Task: estimate the HSEsol result for Sb2TaVO8 (Cm).
Answer: computed E_gap 2.2 eV

Q: What does DFT-PBEsol give for a neutral In-on-Ga antisite in NaIn2GaF6 (Fm-3m) (40-atom cell, from the pure elements)?
A: The defect formation enthalpy ΔHf is 1.0 eV.

Task: estimate the DFT-PBEsol result for P substituting for Bi (6-fold site) in BiO2 (C2/c) (1 in 12) (remark: doubtful: it relaxed to a cell whose proportions differ from the given one's by over 8%).
Answer: computed widest band gap in the vicinity of the Fermi level 0.882 eV and computed ε(lowest unoccupied) − ε(highest occupied) 0.882 eV
Measurements on undoped BiO2 (C2/c) find a band gap of 2.0 eV (powder).

Q: What does HSE12s give for a La(Sr) center (site 2 of 2) in Al2 Nb1 O9 Sr3 (P-3m1, No. 164) (with 16.7% lanthanum)?
A: The density of electronic states g(E) within roughly 0.4 eV on either side of the Fermi level is 0.248 states/eV per atom.